Simulation summary

compound  space group  experiment  functional  result
Ca1 O6 Sb1 Sr2  C2/m  -  DFT-r2SCAN  absolute local spin moment on O including SOC 0.16 μB; spin contribution to the total magnetic moment with SOC 1.00 μB per formula unit
Cu1 In1 Y1  P6<sub>3</sub>/mmc  -  DFT-r2SCAN  d<sub>NN</sub>(Cu–In) 2.65 Å; d<sub>NN</sub>(Y–Cu) 3.19 Å
Cu1 Hf1 Mo1 Zr1  F-43m  -  DFT-r2SCAN  number of 3d electrons per copper atom in filled states 9.6; occupied Cu 3d band centre relative to E<sub>F</sub> -3.50 eV
Ru4 Sc3 V1  P4/mmm  -  DFT-r2SCAN  d<sub>NN</sub>(V–Ru) 2.62 Å; d<sub>NN</sub>(Sc–Ru) 2.71 Å
Ni9 Sb2 Sc1  P4/mmm  -  DFT-r2SCAN  number of 3d electrons per scandium atom in filled states 2.0; occupied Sc 3d band centre relative to E<sub>F</sub> -2.61 eV; number of 3d electrons per nickel atom in filled states 8.9; occupied Ni 3d band centre relative to E<sub>F</sub> -1.97 eV; number of 5s electrons per antimony atom in filled states 1.6; occupied Sb 5s band centre relative to E<sub>F</sub> -11.07 eV
Au8Zn2Ge  Cm  -  DFT-r2SCAN  electric field gradient (EFG) V<sub>zz</sub> at zinc nuclei -3.91 ×10²¹ V/m²; EFG asymmetry parameter η at the Zn site 0.62; abs(C<sub>Q</sub>) for Zn 11.5 MHz; position of the highest-frequency peak in the zinc NQR spectrum 3.25 MHz; electric field gradient (EFG) V<sub>zz</sub> at germanium nuclei 2.59 ×10²¹ V/m²; EFG asymmetry parameter η at the Ge site 0.30
K3OI  Pm-3m  volume = 29.49 Å³/atom (diffraction)  r2SCAN+rVV10  cell volume per atom 28.9 Å^3/atom
Au1 Ba2 Bi4 Pt3  P-4m2  -  r2SCAN+rVV10  optical reflectivity R at 450 nm 43 %; optical reflectivity R at 550 nm 48 %; optical reflectivity R at 633 nm 51 %; optical reflectivity R at 650 nm 52 %
Ge1 Sc1 Zn2  P4/mmm  -  DFT-r2SCAN  number of 3d electrons per scandium atom in filled states 2.3; occupied Sc 3d band centre relative to E<sub>F</sub> -2.19 eV; number of 3d electrons per zinc atom in filled states 10; occupied Zn 3d band centre relative to E<sub>F</sub> -7.68 eV; number of 4s electrons per germanium atom in filled states 1.6; occupied Ge 4s band centre relative to E<sub>F</sub> -8.93 eV
β-ErH2  Fm-3m  -  DFT-r2SCAN  CIE 1976 lightness 46; a* -15; b* value -22; C*<sub>ab</sub> 27
RbCmP4O12  C2/c  -  DFT-r2SCAN  number of 4p electrons per rubidium atom in filled states 6.0; barycentre of the filled part of the Rb 4p band referenced to the valence band edge E<sub>v</sub> -8.80 eV; Cm 6d electron count per atom (filled states) 1.1; mean energy of filled Cm 6d states referenced to the top of the valence band -4.18 eV; Cm 5f electron count per atom (filled states) 7.1; mean energy of filled Cm 5f states referenced to the top of the valence band -0.32 eV
Ga2 Mg1 Rh2 Sr1  P-3m1  -  DFT-r2SCAN  optical reflectivity R at 450 nm 47 %; optical reflectivity R at 550 nm 59 %; optical reflectivity R at 633 nm 60 %; optical reflectivity R at 650 nm 57 %
Cu4 P3 Y1  P4/mmm  -  DFT-r2SCAN  cell volume per atom 14.5 Å^3/atom
Ga1 Mg2 Rh1  P6<sub>3</sub>/mmc  -  DFT-r2SCAN  CIE 1976 lightness 79; a* -4; b* value 0.00; C*<sub>ab</sub> 4
In3 Ir2 Pt1 Y3  P-62m  -  DFT-r2SCAN  bulk modulus B 117 GPa
In9 Ir4 Y11  Cmmm  -  DFT-r2SCAN  d<sub>NN</sub>(Y–Ir) 2.77 Å; d<sub>NN</sub>(Ir–In) 2.98 Å; d<sub>NN</sub>(Y–In) 3.17 Å
C<sub>10</sub>H<sub>12</sub>CoN<sub>6</sub>O<sub>6</sub>  C2/c  -  r2SCAN+rVV10  hole effective mass along the b axis 46 m_0
ordered Sr<sub>0.5</sub>Ca<sub>0.5</sub>Ga  Cmcm  -  DFT-r2SCAN  unscreened intraband plasma energy 2.86 eV; lowest principal unscreened plasma frequency 1.78 eV; lowest plasmon energy ħω_pl 11.25 eV; LSPR quality factor −ε′/ε″ (λ = 633 nm) 0.26; solar absorptance at zero transmittance 49 %; visible light transmission (VLT) through a 10 nm film 38 %
AuSnF6  P-1  -  r2SCAN+rVV10  AFM ordering temperature (T<sub>N</sub>) 8.2 K; magnetic ordering temperature in the mean-field approximation 14 K; Curie–Weiss temperature -12 K; bandwidth of spin-wave excitations 8.1 meV; maximum magnon velocity v<sub>max</sub> 5.3 km s⁻¹; minimum spin-wave velocity 1.0 km s⁻¹
Ba2SrWO6  R-3  -  DFT-r2SCAN  effective mass of conduction electrons within the a–b plane 0.91 m_0; m<sub>e</sub>*[001] 0.87 m_0
Ba2 F2 Sn1 Te2  P-4m2  -  r2SCAN+rVV10  electric field gradient (EFG) V<sub>zz</sub> at barium nuclei 6.08 ×10²¹ V/m²; EFG asymmetry parameter η at the Ba site 0.18; abs(C<sub>Q</sub>) for Ba 34.7 MHz; position of the highest-frequency peak in the barium NQR spectrum 17.5 MHz; electric field gradient (EFG) V<sub>zz</sub> at tin nuclei -3.51 ×10²¹ V/m²; EFG asymmetry parameter η at the Sn site 0.00
Bi2 Co1  C2/m  -  r2SCAN+rVV10  Co–Co nearest-neighbor distance 2.47 Å; d<sub>NN</sub>(Co–Bi) 2.72 Å
F1 Na2 O2 Rh1  P-3m1  -  DFT-r2SCAN  electron band mass 1.60 m_0
C<sub>15</sub>H<sub>11</sub>CuN<sub>11</sub>  P-1  -  r2SCAN+rVV10  d<sub>NN</sub>(C–H) 1.08 Å; N–N nearest-neighbor distance 1.16 Å; d<sub>NN</sub>(C–N) 1.33 Å; d<sub>NN</sub>(Cu–N) 1.98 Å
C<sub>11</sub>H<sub>17</sub>N<sub>5</sub>S<sub>2</sub>  P-1  -  r2SCAN with spin–orbit coupling  SOC-corrected r2SCAN band gap 2.38 eV
Ba2 Pd1 Pt2  Immm  -  DFT-r2SCAN  DOS(E<sub>F</sub>) (with SOC) 0.28 per eV per atom
CuInPoSe  I212121  -  r2SCAN+rVV10  abs(C<sub>Q</sub>) for In 73.5 MHz; position of the highest-frequency peak in the indium NQR spectrum 12.1 MHz; electric field gradient (EFG) V<sub>zz</sub> at polonium nuclei -61.1 ×10²¹ V/m²; EFG asymmetry parameter η at the Po site 0.48; electric field gradient (EFG) V<sub>zz</sub> at selenium nuclei -14.1 ×10²¹ V/m²; EFG asymmetry parameter η at the Se site 0.47
Nb2V4Ga3N3  C2/c  -  DFT-r2SCAN  d<sub>NN</sub>(V–N) 1.98 Å; d<sub>NN</sub>(Nb–N) 2.18 Å; Ga–Ga nearest-neighbor distance 2.63 Å
ZnAs2O4  P42/mbc  -  DFT-r2SCAN  bulk modulus B 59 GPa
ordered Zr<sub>0.25</sub>Ti<sub>0.75</sub>N  Cmmm  -  DFT-r2SCAN  wavelength of the reflectance dip 410 nm; minimum reflectance of the dip 11 %
Al2 Cu1 Ir2 Mn1 V2  P-4m2  -  DFT-r2SCAN  average QTAIM charge of V 1.12 e; average QTAIM charge of Mn 0.12 e; average QTAIM charge of Ir -2.88 e; average QTAIM charge of Cu -0.45 e; average QTAIM charge of Al 1.93 e
Al2 Cu1 Pd9  P4/mmm  -  DFT-r2SCAN  unscreened intraband plasma energy 4.49 eV; lowest principal unscreened plasma frequency 4.25 eV; LSPR quality factor −ε′/ε″ (λ = 633 nm) 0.45; solar absorptance at zero transmittance 32 %; visible light transmission (VLT) through a 10 nm film 23 %; width of the energy range where the principal components of Re ε differ in sign 0.00 eV